DFT results

crystal & space group & case & method & remark & result & lab value \\
\hline
DyFe3B4O12 & R32 & - & PBE+U & - & volume per atom 10.2 Å³/atom & - \\
cubic NbBaO$_{3}$ & Pm$\bar{3}$m & P = 20 GPa & PET-MAD-S 1.6 (machine-learned potential) & - & volume per atom 12.6 Å³/atom & NbBaO3 (Pm-3m) at ambient pressure: volume = 13.18 Å³/atom (diffraction) \\
LiNi3Cu3Sn & Amm2 & - & r2SCAN & - & cell length a 4.190 Å; length of lattice vector b 5.186 Å; lattice constant c 9.044 Å; crystallographic density D$_{x}$ 8.321 g cm⁻³; average nearest-neighbor distance ⟨d$_{NN}$⟩ 2.510 Å & - \\
GaGeSbTe4 & I-4m2 & - & MACE-MPA-0 (machine-learned potential) & - & volume per atom 29.8 Å³/atom & - \\
rock-salt sodium fluoride & - & under biaxial strain of +1% in the (001) plane & MACE-MPA-0 (machine-learned potential) & - & volume per atom 13.5 Å³/atom & unstrained NaF (Fm-3m): volume = 12.49 Å³/atom (341 K, diffraction) \\
orthorhombic Al$_{2}$Ga$_{2}$P$_{3}$As & Amm2 & - & PBEsol+D3 & - & calculated band gap 1.25 eV & - \\
orthorhombic tungstic oxide & Cmcm & sheared by +4.5% between the [001] and [100] axes & GW (G0W0@PBE) & - & calculated band gap 2.30 eV & unstrained WO3 (P21/c): band gap = 2.6 eV \\
orthorhombic Ni$_{3}$Pd$_{2}$RuSi$_{3}$ & Amm2 & - & r2SCAN & - & average DOS within approximately ±0.2 eV of the Fermi level 0.440 states/eV per atom & - \\
W3ReO12 & P4/mmm & - & PBEsol & - & heat of formation -2.05 eV per atom & - \\
trigonal GaIn$_{2}$NAs$_{2}$ & P3m1 & - & PW91 & - & calculated band gap 0.00 eV & - \\
cobalt aluminum oxide spinel & - & - & HSE06 & not the ground state & largest on-site spin moment 2.506 μB & ordered moment = 1.9 μB (spinel, for Co, collinear, along [001]) \\
rhombohedral aluminium oxide & R$\bar{3}$ & uniaxially strained by +1% along [0001] & rigid-ion Morse (force field) & - & energy relative to the unstrained structure 0.876 meV/atom; uniaxial stress σ (positive in tension) 3.245 GPa & - \\
marcasite-type osmium diphosphide & Pnnm & uniaxial ε_[010] = +1.6%, ε$_{⊥}$ = 0 & r2SCAN & - & lowest q = 0 optical phonon frequency ν$_{opt}$ (minus sign if imaginary) 154.5 1/cm & - \\
rhombohedral MnV$_{3}$NbTa & R3m & - & PW91 & - & average DOS within approximately ±0.2 eV of the Fermi level 0.506 states/eV per atom & - \\
orthorhombic hafnium zirconate & Pmmn & under biaxial strain of -2% in the (001) plane & PBEsol & - & first-shell Zr bond distance (max.) 2.053 Å; strain along the (001) plane normal 0.961 % & - \\
orthorhombic B$_{4}$N$_{3}$As & Pmm2 & - & GFN1-xTB (tight binding) & - & volume per atom 7.6 Å³/atom & - \\